Computed values

We ran r2SCAN+U on Ba<sub>3</sub>Y<sub>2</sub>Cu<sub>2</sub>PtO<sub>10</sub> [C2/m, monoclinic] and found that its maximum local magnetic moment is 0.64 μ_B, its saturation magnetic polarisation J<sub>s</sub> is 0.00 T and its E(lowest non-FM order) − E(FM) is -3 meV per magnetic atom. When MnGa<sub>2</sub>Se<sub>4</sub> [I-42m, tetragonal] is calculated with r²SCAN, the maximum local magnetic moment is 4.27 μ_B, the saturation magnetic polarisation J<sub>s</sub> is 0.00 T and the E(lowest non-FM order) − E(FM) is -10 meV per magnetic atom. As measured, MnGa2Se4 (I-4) has an ordered moment of 4.8 μB (for Mn, neutron powder diffraction at 4.2 and 3 K). We ran r2SCAN+U on CuCo<sub>2</sub>(PO<sub>4</sub>)<sub>2</sub> [P2<sub>1</sub>/c, monoclinic] and found that its maximum local magnetic moment is 2.55 μ_B, its saturation magnetic polarisation J<sub>s</sub> is 0.00 T and its E(lowest non-FM order) − E(FM) is -4 meV per magnetic atom. When TlNi3O6 [C2/m] is calculated with r²SCAN, the maximum local magnetic moment is 0.82 μ_B, the saturation magnetic polarisation J<sub>s</sub> is 0.00 T and the E(lowest non-FM order) − E(FM) is -11 meV per magnetic atom. We ran r2SCAN+U on SrCoRuO<sub>5</sub> [P2<sub>1</sub>/c, monoclinic] and found that its maximum local magnetic moment is 1.78 μ_B, its saturation magnetic polarisation J<sub>s</sub> is 0.00 T and its E(lowest non-FM order) − E(FM) is -42 meV per magnetic atom. When NiMnTiO<sub>4</sub> [P4<sub>3</sub>22, tetragonal] is calculated with r2SCAN+U, the maximum local magnetic moment is 4.01 μ_B, the saturation magnetic polarisation J<sub>s</sub> is 0.45 T and the E(lowest non-FM order) − E(FM) is -35 meV per magnetic atom. When NiAs-type MnBi is calculated with r²SCAN, the maximum local magnetic moment is 4.13 μ_B, the saturation magnetic polarisation J<sub>s</sub> is 0.95 T, the abs(P(E<sub>F</sub>)) is 24 % and the E(lowest non-FM order) − E(FM) is 98 meV per magnetic atom. Measurements on it find an ordered moment of 3.9 μB (for Mn, at 5 K, by neutron diffraction, on a single crystal) and a saturation magnetisation of 0.779 T (NiAs type, 290 K). We ran r²SCAN on ZrMn6Sn6 [P6/mmm] and found that its maximum local magnetic moment is 3.63 μ_B, its saturation magnetic polarisation J<sub>s</sub> is 0.00 T, its abs(P(E<sub>F</sub>)) is 0.00 % and its E(lowest non-FM order) − E(FM) is -25 meV per magnetic atom. In the lab, ZrMn6Sn6 (P6/mmm) shows an ordered moment of 2.11 μB (for Mn, at 2 K, by neutron diffraction). When Sc<sub>11</sub>Mg<sub>9</sub>Rh<sub>4</sub> [Cmmm, orthorhombic] is calculated with r²SCAN (remark: the magnetic order is undecided), the maximum local magnetic moment is 0.29 μ_B, the saturation magnetic polarisation J<sub>s</sub> is 0.02 T, the abs(P(E<sub>F</sub>)) is 1 % and the E(lowest non-FM order) − E(FM) is 0.0 meV per magnetic atom. We ran r²SCAN on TaMn3Ni12 [Im-3m] and found that its maximum local magnetic moment is 3.64 μ_B, its saturation magnetic polarisation J<sub>s</sub> is 1.06 T, its abs(P(E<sub>F</sub>)) is 24 % and its E(lowest non-FM order) − E(FM) is 46 meV per magnetic atom. When Cd<sub>3</sub>Ni<sub>3</sub>(AsO<sub>4</sub>)<sub>4</sub> [P2<sub>1</sub>/c, monoclinic] is calculated with r2SCAN+U, the maximum local magnetic moment is 1.70 μ_B, the saturation magnetic polarisation J<sub>s</sub> is 0.00 T and the E(lowest non-FM order) − E(FM) is -2 meV per magnetic atom. When HfV<sub>2</sub>O<sub>6</sub> [P4<sub>2</sub>/mnm, tetragonal] is calculated with r2SCAN+U, the maximum local magnetic moment is 0.84 μ_B, the saturation magnetic polarisation J<sub>s</sub> is 0.24 T and the E(lowest non-FM order) − E(FM) is 11 meV per magnetic atom. We ran r²SCAN on TiVCu [P4/nmm, tetragonal] and found that its maximum local magnetic moment is 1.09 μ_B, its saturation magnetic polarisation J<sub>s</sub> is 0.00 T, its abs(P(E<sub>F</sub>)) is 0.00 % and its E(lowest non-FM order) − E(FM) is -16 meV per magnetic atom. We ran r²SCAN on Mn<sub>5</sub>Ir [Cmmm, orthorhombic] (remark: the magnetic order is undecided) and found that its maximum local magnetic moment is 3.82 μ_B, its saturation magnetic polarisation J<sub>s</sub> is 0.42 T, its abs(P(E<sub>F</sub>)) is 15 % and its E(lowest non-FM order) − E(FM) is -296 meV per magnetic atom. When FeRh3Al4 [P4/mmm] is calculated with r²SCAN (remark: the magnetic order is undecided), the maximum local magnetic moment is 1.98 μ_B, the saturation magnetic polarisation J<sub>s</sub> is 0.06 T, the abs(P(E<sub>F</sub>)) is 2 % and the E(lowest non-FM order) − E(FM) is -7 meV per magnetic atom. When anti-Th3P4-type La<sub>4</sub>Bi<sub>3</sub> is calculated with r2SCAN+rVV10, the maximum local magnetic moment is 0.29 μ_B, the saturation magnetic polarisation J<sub>s</sub> is 0.13 T, the abs(P(E<sub>F</sub>)) is 13 % and the E(lowest non-FM order) − E(FM) is 12 meV per magnetic atom.